Q: What does vdW-DF2 give for a two-dimensional crystal of Pt1 S8 Sn2 V1 (P2, monoclinic) (2L) (remark: doubtful: the cells may differ in a second way, such as a distortion that only some of them made, so their differences needn't come from the stated change)?
A: The work function is 6.2 eV.

Q: What does GGA-PBE give for Mo1 O8 Ru1 Sr4 (Cmmm, orthorhombic)?
A: The formation energy is -2.4 eV/atom.

Task: estimate the r²SCAN result for D03 Mn<sub>3</sub>Si.
Answer: density of states within about 0.4 eV of the Fermi level 0.858 states/eV per atom, spin polarisation near the Fermi level 23.40 % and largest spin moment on one atom 2.833 μB
When it is measured, the ordered moment is 1.72 μB (single crystal, for Mn, single-crystal neutron diffraction).

Task: estimate the CHGNet 0.3.0 (machine-learned potential) result for a (111)-oriented surface of bcc Mo (12.8 Å slab).
Answer: surface energy 2.4 J/m2
Measurements on Mo (Im-3m) find a mean surface energy of 1.96 J/m² (at melting point).

Q: What does PBEsol+D3(BJ) give for a (100)-oriented surface of Cu1 K1 S2 (Cmcm, orthorhombic) (8.1 Å slab)?
A: The electron affinity is 4.4 eV.

Task: estimate the GGA-PBEsol result for the v<sub>Al</sub> (q = 0) defect (4-fold site) in Al2 C1 Te1 (R3m, rhombohedral) (28-atom supercell) (remark: doubtful: the moment doesn't fit the electron count, so bands are partly filled on this k-mesh).
Answer: net spin moment of the cell 1.188 μB and largest spin moment on one atom 0.323 μB

Q: What does GGA-PBE give for Ga1 Sb1 (I-4m2, tetragonal)?
A: The volume is 30 Å³/atom.

Task: estimate the GFN1-xTB (tight binding) result for ordered Sn<sub>0.25</sub>Ge<sub>0.125</sub>Si<sub>0.625</sub> (Cm, monoclinic).
Answer: bulk modulus 48 GPa

Q: What does optB88-vdW give for a two-dimensional crystal of 1T-TiSe<sub>2</sub> (P-3m1, trigonal) (3L)?
A: The cleavage energy is 0.4 J/m2.

Task: estimate the HSE result for the (11-20) surface of Al2PAs (R3m) (9.9 Å film).
Answer: electron affinity 4.5 eV

Task: estimate the HSE result for a (001)-oriented surface of Al1 O4 P1 (P2<sub>1</sub>, monoclinic) (13.5 Å slab).
Answer: calculated smallest direct gap 6.252 eV

Q: What does GGA-PBEsol give for the (100) surface of C54 TiGe2 (Fddd) (6.3 Å film)?
A: The mean distance to the nearest neighbour is 2.540 Å, the distance between the film's outermost nuclei is 5.051 Å and the shortest distance between two atoms is 2.504 Å.